LaIrAsO (P4/nmm): theory against experiment

Lattice constant c. Calculations give 8.68 Å with r²SCAN. In the lab it is 8.557 Å.

Lattice constant a. Calculations give 4.09 Å with r²SCAN. Experiment gives 4.087 Å.